DFT results

compound  space group  system  functional  remark  result  measured
hexagonal Ba3LuV2O9  P63/mmc  -  PBE+U  -  largest local spin magnetic moment μ_spin 0.480 μ_B  -
tetragonal ZrWO5  I4mm  -  PET-OMAD-S (machine-learned potential)  -  atomic volume 19 Å^3/atom  -
tetragonal InScSe2  I4/mcm  at the lattice parameters of InGaSe2  LDA  doubtful: the gap is so narrow that the bands may be crossed or inverted  calculated Eg (direct) 0.308 eV  -
orthorhombic Pt5NiSi3  Amm2  -3% biaxial strain parallel to (001)  PBEsol  -  atomic volume 14 Å^3/atom  -
monoclinic Hg4SSeTe2  Pm  at p = 1.5 GPa  PBE  -  cell parameter a 6.296 angstrom; length of lattice vector b 4.471 angstrom; c 8.961 angstrom; density ρ 7.693 g/cm^3; average nearest-neighbour interatomic distance 2.670 angstrom; avg. NN distance at the Hg site (4 neighbors) 2.741 angstrom  -
monoclinic Cu2InAlO4  C2/m  -1% strain applied along the [100] axis  SevenNet-0+D3(BJ) (machine-learned potential)  -  atomic volume 12 Å^3/atom  -
Sr2Sn2As3Cl3  Cm  -  rev-vdW-DF2  -  calculated Eg (direct) 0.653 eV  -
Ta2W2Mo  Fmm2  -  PBEsol  -  distance from tantalum to the furthest atom in its first coordination sphere 3.300 angstrom  -
monoclinic PtNi5Ge2Si4  Pm  +1.5% biaxial strain parallel to (010)  PBEsol  -  cell parameter a 5.786 angstrom; length of lattice vector b 3.240 angstrom; c 7.996 angstrom; density ρ 8.287 g/cm^3; average nearest-neighbour interatomic distance 2.365 angstrom; min. Si–1NN distance 2.307 angstrom  -
rhombohedral ordered In0.8Ga0.2Bi  R3m  -  HSE06  -  calculated band gap 0.0 eV  -
NaCl-type LaP  -  -  LDA  doubtful  electronic DOS in a window of about ±0.2 eV centered on the Fermi energy 0.103 states/eV per atom  -
cubic ordered Hf0.5Zr0.5Mo2  F-43m  at p = 10 GPa  WC  -  calculated band gap 0.0 eV  -
orthorhombic Fe4Co3Ni  Cmmm  -0.75% strain applied along the [010] axis  PBE  -  cell parameter a 5.675 angstrom; length of lattice vector b 11.18 angstrom; c 2.893 angstrom; density ρ 8.300 g/cm^3; average nearest-neighbour interatomic distance 2.456 angstrom; min. Ni–1NN distance 2.475 angstrom  -
tetragonal TlAlAs2  P4/mmm  at p = 3 GPa  PET-MAD-S 1.6 (machine-learned potential)  -  softest optical mode frequency at q = 0 (negative if unstable) 40.47 cm^-1  -
orthorhombic Al6PAs3Sb2  Pmm2  +1.2% strain applied along the [010] axis  HSE06@PBE  -  calculated band gap 1.4 eV  -
monoclinic SiC  Pm  -  PBEsol+SOC  -  electronic DOS in a window of about ±0.2 eV centered on the Fermi energy 0.192 states/eV per atom  -
HfZrNb2O8  Amm2  +2% biaxial strain in the (001) plane  r2SCAN  -  cell parameter a 3.637 angstrom; length of lattice vector b 7.270 angstrom; c 10.14 angstrom; density ρ 7.230 g/cm^3; average nearest-neighbour interatomic distance 2.066 angstrom; min. Hf–1NN distance 2.067 angstrom  -
orthorhombic Gd2LaNi4P4  Immm  -  PBE+U  -  ΔEf -1.1 eV atom⁻¹  -
orthorhombic NaFeMnO4  Imma  -0.75% strain applied along the [001] axis  PET-OMat-S (machine-learned potential)  -  atomic volume 12 Å^3/atom  -
tetragonal In2GaPSb2  I-4m2  -2% strain applied along the [001] axis  PBEsol  -  atomic volume 29 Å^3/atom  -
orthorhombic CdZnSSe  Pmc21  +2.4% strain applied along the [010] axis  PBE0@PBE  -  calculated Eg (direct) 2.669 eV  Cd0.5Zn0.5S0.5Se0.5 (wurtzite, P63mc): band gap 2.45 eV (film, 300 K, optical transmission)
L12 NbCo3  Pm-3m  -3% biaxial strain in the (001) plane, other dimensions held  PET-OMAD-S (machine-learned potential)  without LO-TO splitting  top zone-centre optical mode 294 cm^-1  -
orthorhombic TaNb2N3  Amm2  ε = +1.5% along [100], all other strain components zero  PBEsol  -  average nearest-neighbour interatomic distance 2.224 angstrom; min. N–1NN distance 2.214 angstrom; distance from nitrogen to the furthest atom in its first coordination sphere 2.247 angstrom  -
monoclinic SnGe3Si2N8  Pm  +0.75% strain applied along the [100] axis  PBE  -  mean ε_trans -0.150 %  -
cubic NiAl2O4  Fd-3m  +1.5% strain applied along the [110] axis  rigid-ion Morse (force field)  -  atomic volume 9 Å^3/atom  -
monoclinic LuTiO3Cl  C2/m  -0.8% biaxial strain parallel to (010)  PBE  -  cell parameter a 9.848 angstrom; length of lattice vector b 3.861 angstrom; c 9.543 angstrom; density ρ 5.831 g/cm^3; average nearest-neighbour interatomic distance 2.070 angstrom; min. Lu–1NN distance 2.133 angstrom  -
Pb2ZrTiO6  R3m  +1% biaxial strain in the (0001) plane, other dimensions held  r2SCAN  -  average nearest-neighbour interatomic distance 2.054 angstrom; min. Ti–1NN distance 1.892 angstrom; distance from titanium to the furthest atom in its first coordination sphere 2.113 angstrom  -
RbNa2V3O9  P-1  -  r2SCAN  -  largest local spin magnetic moment μ_spin 0.000 μ_B  -
rhombohedral Pb6SnTe7  R-3  -  PBE  -  calculated Eg (direct) 0.517 eV  -
V3Co2NiSi3  P3m1  -0.8% uniaxial strain along [1-100]  r2SCAN  doubtful: the run may have ended in a false, metastable or unconverged electronic or spin state  total magnetic moment per atom 0.1 μB per atom  -
MgZnO2  R-3m  -  PBE  -  cell parameter a 3.037 angstrom; c 29.73 angstrom; density ρ 5.105 g/cm^3; average nearest-neighbour interatomic distance 2.137 angstrom; min. Zn–1NN distance 2.161 angstrom; distance from zinc to the furthest atom in its first coordination sphere 2.171 angstrom  -
tetragonal Sc2Pd3Al3  P-4m2  -  r2SCAN  -  ΔEf -0.7 eV atom⁻¹  -